Zr3GeO8 (Cmmm) / DFT-PBE / polycrystalline transverse sound velocity 4.259 km s⁻¹ / Debye temperature from elastic constants 613.4 K
PbMgSSe (P3m1) / DFT (LDA) / direction-averaged hole mass m_h (harmonic mean) 0.571 m₀ / stiffness matrix element C11 48.37 GPa / stiffness matrix element C12 33.60 GPa / stiffness matrix element C13 39.11 GPa / stiffness matrix element C33 65.95 GPa
FeSe (P63/mmc) / SCAN / total magnetic moment per atom 1.25 μ_B/atom
Sn3S4Se2, sheet / DFT-PBE (remark: doubtful) / electron affinity χ 5.24 eV
Pb2SSe (C2/m) / DFT-PBEsol (remark: doubtful) / direction-averaged hole mass m_h (harmonic mean) 0.120 m₀
WSiC2 (P63mc), -3% uniaxial strain along [11-20] / CHGNet 0.3.0 (machine-learned potential) / elastic strain energy 5.322 meV atom⁻¹ / uniaxial stress (tension positive) -5.030 GPa
Pt2SnS3Se3 (P3m1) / HSE03 / calculated bandgap energy 0.57 eV
Cu2GaAlS4 (I-4), +0.75% biaxial strain in the (001) plane / DFT-PBE / average volume per atom 19.3 Å³ per atom
TaPb2AlO6 (Fm-3m) / SevenNet-0 (machine-learned potential) / minimum optical phonon frequency ω_min at the Γ point (imaginary modes negative) -38.17 cm-1
GeSnO2 (P4mm) / rev-vdW-DF2 / enthalpy of formation -1.33 eV/atom
NaTlI2 (P4/mmm) / DFT-PBEsol / enthalpy of formation -1.01 eV/atom
Pb2Sr2O3S (Fmm2) / rev-vdW-DF2 / direction-averaged hole mass m_h (harmonic mean) 0.312 m₀
Sc2InBN4 (P3m1) / DFT-r2SCAN / average volume per atom 12.9 Å³ per atom
Ga3AlP4 (P-43m), -1.2% biaxial strain in the (001) plane / DFT-r2SCAN / electron band mass 0.32 m₀
RbI (Pm-3m), on the lattice of KI / DFT-PBEsol / relative permittivity ε_r (electronic contribution, averaged over directions) 3.564 / direction-averaged n(0) 1.888 / birefringence Δn (n_e − n_o) 0.000 [measured: unstrained RbI (NaCl structure, Fm-3m): electronic permittivity 2.63 (square of refractive index); unstrained RbI (rocksalt, Fm-3m): refractive index 1.65 (single crystal)]
Pb4SSe2Te (R3m), +1% biaxial strain in the (0001) plane / DFT-PBE / lattice constant a 4.463 Å / c lattice constant 42.88 Å / D_calc 7.720 g/cm^3 / average nearest-neighbour interatomic distance 3.107 Å / shortest Se–X distance (X in the first shell) 3.112 Å / maximum distance from Se to its first-shell neighbors 3.131 Å
Hf5N5O2 (C2/m) / DFT-PBEsol / lattice constant a 10.31 Å / length of lattice vector b 3.042 Å / c lattice constant 9.016 Å / D_calc 12.13 g/cm^3 / average nearest-neighbour interatomic distance 2.152 Å / cell angle beta (conventional cell) 105.7 °
Fe (Fm-3m) / DFT (LDA) (remark: doubtful) / average volume per atom 9.6 Å³ per atom [measured: volume 11.58 Å³/atom (diffraction)]
Hg2SrTl (Fm-3m), on the lattice of NaSrHg2 / PET-OMAD-S (machine-learned potential) / minimum optical phonon frequency ω_min at the Γ point (imaginary modes negative) 55.39 cm-1
Al2Pt (I4/mmm), -1% biaxial strain in the (001) plane / PW91 / minimum optical phonon frequency ω_min at the Γ point (imaginary modes negative) 158.9 cm-1
ThRh (Cmcm) / DFT-PBEsol / polycrystalline transverse sound velocity 1.331 km s⁻¹ / Debye temperature from elastic constants 159.5 K
Pb2Mn2Ca (I4/mmm), spins ferromagnetic / LDA (VWN) / total magnetic moment per atom 1.42 μ_B/atom
InGaAlSb3 (P3m1) / PET-OMat-S (machine-learned potential) / enthalpy of formation -0.11 eV/atom
Sb3N5 (Cmcm) / revPBE (remark: without LO-TO splitting) / ω_max(Γ) 803 cm-1
Hg6SSe5 (Cm) / DFT (LDA) / average volume per atom 27.6 Å³ per atom
GaYO3 (C2/m) / DFT-PBE / direction-averaged hole mass m_h (harmonic mean) 2.487 m₀
SnGeSSe3 (P3m1), +2% uniaxial strain along [1-100] / revPBE+D3(BJ) (remark: doubtful: it relaxed to a cell whose proportions differ from the given one's by over 8%) / average volume per atom 22.5 Å³ per atom
Pb3Si3N8 (P-6) / DFT-PBE / calculated bandgap energy 0.00 eV
Li2ClF (P4/mmm) / GW (G₀W₀@PBE) / calculated bandgap energy 9.76 eV
NiCo6Fe7 (P2/m), +0.5% biaxial strain in the (001) plane / DFT-PBE / average volume per atom 11.6 Å³ per atom
RuIr2NbO8 (Cmm2), +1.6% uniaxial strain along [001] / DFT-PBE / average volume per atom 11.2 Å³ per atom
MnNi3Li3O8 (C2/m) / PBE+U / maximum site-projected spin moment 3.120 Bohr magnetons